DFT results

Crystal, Space group, Method, Remark, Maximum zone-center phonon frequency (no LO-TO splitting) [cm^-1], experimental value
tetragonal perovskite BaTiO3, -, rigid-ion Morse (force field), doubtful; without LO-TO splitting, 644, "highest zone-centre phonon = 519 cm⁻¹ (polycrystal, Raman)"
B2 YMg, Pm-3m, PBE, without LO-TO splitting, 221, -